Computed values

Within MACE-MPA-0 (machine-learned potential), chalcopyrite silver selenogallate is found to have a lowest optical phonon at the zone centre (negative if imaginary) of 26.84 cm⁻¹. Within GFN1-xTB (tight binding), B20 cobalt monosilicide [P213] (ε_biax = -2% in the (001) plane) (remark: without LO-TO splitting) is found to have a top optical phonon of 451 cm-1. In experiments on unstrained CoSi (B20 cubic, P213), the highest zone-centre phonon is 423.4 cm⁻¹ (single crystal, 40 K, inelastic neutron scattering). Within PET-OMat-S (machine-learned potential), RuSi2 [Fm-3m] (remark: doubtful: the cell is unstable against strain in DFT) is found to have a shear modulus (Hill average) of 43.74 GPa, a Young's modulus (Hill average) of 120.8 GPa, an elastic constant C11 of 214.8 GPa, an elastic constant C12 of 145.2 GPa and an elastic constant C44 of 50.99 GPa. Y3CdAlS7 [P63] (ε_biax = +0.75% in the (0001) plane) was studied in PBEsol, where its energy relative to the unstrained cell equals 0.575 meV/atom and its mean in-plane stress, positive in tension equals 0.686 GPa.